formula; space group; method; result; experiment
Ba2GaTaO6; Fm-3m; DFT-PBE; cell volume per atom 13.4 Å^3/atom; -
LaSi; Cmcm; DFT-r2SCAN; net magnetization 0.00 μ_B/atom; -
rhombohedral Be3Cr2F12; R-3, rhombohedral; r2SCAN+U+rVV10; ΔE_f -3.25 eV/atom; -
tetragonal Cu2TlSb2; I4/mmm, tetragonal; r2SCAN+rVV10; "theoretical density 8.52 g/cc; cohesive energy 3.19 eV/atom; total density of states (TDOS) at E_F 0.30 per eV per atom"; -
cubic SbAs; Fm-3m, cubic; DFT-PBE; ΔE_f 0.06 eV/atom; -
MnCr2S4; C2/m; DFT-r2SCAN; "theoretical density 3.83 g/cc; energy relative to competing phases 49 meV per atom; cohesive energy 4.20 eV/atom"; -
KYBe4N4; I4/mcm; r2SCAN+rVV10; calculated band gap 2.45 eV; -
orthorhombic Nb5Si2B; Ima2, orthorhombic; DFT-PBE; calculated band gap 0.00 eV; -
Li3MnCr2O6; P-1; r2SCAN+U; "theoretical density 4.29 g/cc; energy relative to competing phases 13 meV per atom"; -
hexagonal K3FeTe2O9; P63/mmc, hexagonal; DFT-r2SCAN; net magnetization 0.00 μ_B/atom; -
rhombohedral Tl2SiTeO6; R3, rhombohedral; r2SCAN+rVV10; cell volume per atom 15.8 Å^3/atom; -
hexagonal K2MnF6; -; DFT-PBE; "theoretical density 2.91 g/cc; energy relative to competing phases -53 meV per atom; cohesive energy 4.11 eV/atom"; density = 3.1 g/cm³ (hexagonal, X-ray diffraction)
tetragonal Zr4CSb2; I4/mmm, tetragonal; DFT-r2SCAN; ΔE_f -0.71 eV/atom; -
monoclinic NaBrF2; C2/m, monoclinic; DFT-r2SCAN; cell volume per atom 17.2 Å^3/atom; -
Sr3V2Re2O12; P4mm; r2SCAN+U; "site magnetic moment (max.) 1.14 Bohr magnetons; saturation magnetization 0.00 T; absolute DOS spin polarization at E_F 0.0 %"; -
tetragonal BaFeNiAs2; I-4m2, tetragonal; DFT-PBE; "site magnetic moment (max.) 2.10 Bohr magnetons; saturation magnetization 0.00 T; absolute DOS spin polarization at E_F 0.0 %; energy of the lowest non-ferromagnetic order relative to the ferromagnetic state -126 meV per magnetic atom"; -
tetragonal UPS; P4/nmm, tetragonal; DFT-r2SCAN; energy release (−ΔE) for reaction with water ice 0.90 eV per molecule; -
cubic AuBe; P213, cubic; DFT-PBE; cell volume per atom 13.1 Å^3/atom; volume = 12.71 Å³/atom (diffraction)
orthorhombic MgMnFeCl6; Pnn2, orthorhombic; r2SCAN+U; calculated minimum direct band gap 3.36 eV; -
monoclinic La2CoTiO6; P21/c, monoclinic; r2SCAN+U; "theoretical density 6.45 g/cc; energy relative to competing phases -31 meV per atom"; -
orthorhombic BiHgO2I; Cmcm, orthorhombic; r2SCAN+rVV10; "theoretical density 9.01 g/cc; cohesive energy 2.88 eV/atom"; -
tetragonal PdBi2; I4/mmm, tetragonal; DFT-PBE; ΔE_f -0.21 eV/atom; -
MgMn2Pd4Sb; P4/mmm; DFT-r2SCAN; ΔE_f -0.53 eV/atom; -
rhombohedral KLi5P2; R-3m, rhombohedral; DFT-r2SCAN; calculated band gap 1.40 eV; -
tetragonal Mg2FeIr5B2; P4/mbm, tetragonal; DFT-r2SCAN; net magnetization 0.00 μ_B/atom; -
orthorhombic HgPdO3; Cmmm, orthorhombic; DFT-r2SCAN; "theoretical density 9.43 g/cc; energy relative to competing phases 97 meV per atom; cohesive energy 2.99 eV/atom; total density of states (TDOS) at E_F 0.04 per eV per atom"; -
hexagonal Ti2Fe3P; P63/mmc, hexagonal; DFT-r2SCAN; "site magnetic moment (max.) 2.26 Bohr magnetons; saturation magnetization 0.70 T; absolute DOS spin polarization at E_F 6 %; energy of the lowest non-ferromagnetic order relative to the ferromagnetic state -169 meV per magnetic atom"; -
monoclinic MnTiO4; P21/m, monoclinic; r2SCAN+U; "site magnetic moment (max.) 2.65 Bohr magnetons; saturation magnetization 0.00 T; energy of the lowest non-ferromagnetic order relative to the ferromagnetic state 0.0 meV per magnetic atom"; -
monoclinic Na2Cr2TcO6; Cm, monoclinic; r2SCAN+U; ΔE_f -2.12 eV/atom; -
orthorhombic Li4Fe3VO8; Cmm2, orthorhombic; r2SCAN+U; "site magnetic moment (max.) 3.95 Bohr magnetons; saturation magnetization 0.00 T; energy of the lowest non-ferromagnetic order relative to the ferromagnetic state -149 meV per magnetic atom"; -
tetragonal CaUF5; P4/mmm, tetragonal; DFT-r2SCAN; net magnetization 0.00 μ_B/atom; -
rhombohedral CuF3; R-3c, rhombohedral; r2SCANh; "site magnetic moment (max.) 1.25 Bohr magnetons; saturation magnetization 0.00 T; energy of the lowest non-ferromagnetic order relative to the ferromagnetic state -129 meV per magnetic atom"; -